PtS4Sn (space group P-3m1), +2.25% biaxial strain in the (0001) plane; PBE+D3(BJ); a-axis length: 3.697 Å; lattice parameter c: 10.25 Å; volumetric mass density: 6.049 g/cm^3; average nearest-neighbour interatomic distance: 2.506 Å; shortest Sn nearest-neighbour distance: 2.588 Å; longest Sn bond length in the first coordination shell: 2.588 Å
CaMgO8Pt3 (space group R3m); PBEsol; electron effective mass m*: 1.15 m_0
BaYNiF7 (space group C2/c); PBE+U; E_f: -3.69 eV per atom
B1 MgO, at 20 GPa; HSE06; calculated smallest valence-to-conduction band gap at the same k-point: 7.621 eV [expt.: MgO (Fm-3m) at ambient pressure: band gap = 7.7 eV (direct, optical)]
PtSi5W2 (space group P4/mmm); PET-OMat-S (machine-learned potential); cell volume per atom: 14.3 Å³/atom
O2Sn (space group P6222); PBEsol; electron effective mass m*: 0.36 m_0 [expt.: O2Sn (P42/mnm): electron mass = 0.3 m_e (density-of-states)]
NaNbO3 (space group R3c); PBEsol; calculated energy gap: 2.66 eV [expt.: NaNbO3 (Pbcm): band gap = 3.28 eV (approximate)]
cubic perovskite CsGeI3; PBE+D3; cell volume per atom: 42.7 Å³/atom [expt.: CsGeI3 (R3m): volume = 42.79 Å³/atom (293 K, diffraction)]
3C-CSi (space group F-43m); PET-MAD-S 1.6 (machine-learned potential); energy per atom referenced to the Cm structure: -297.4 meV atom⁻¹
Al3N6Sc2Y (space group Amm2); PBE (remark: doubtful: it includes the strain energy of another functional's geometry); E_f: -1.32 eV per atom
Bi6Se5Te (space group P3m1), -0.5% biaxial strain in the (0001) plane; PET-OMAD-S+D3(BJ) (machine-learned potential); cell volume per atom: 28.0 Å³/atom
NaSbTe2 (space group R-3m); PBEsol; E_f: -0.44 eV per atom
PtSe2, two-dimensional (2D) nanosheet, +2% biaxial strain in its plane; PBE; E_strain: 8.930 meV atom⁻¹; avg. in-plane σ2D (tension > 0): 1.729 N/m
Al3As2P (space group P3m1); PBEsol; direction-averaged hole mass mh (harmonic mean): 0.295 m_0; G_Hill: 41.52 GPa; Young's modulus E in the Hill approximation: 105.6 GPa; elastic stiffness coefficient c11: 140.5 GPa; elastic stiffness coefficient c12: 49.61 GPa
ordered Sn0.75Ge0.25O (space group Cm); LDA; E_f: -1.22 eV per atom
HfSe5W (space group I4mm); PET-MAD-S 1.6 (machine-learned potential); cell volume per atom: 39.6 Å³/atom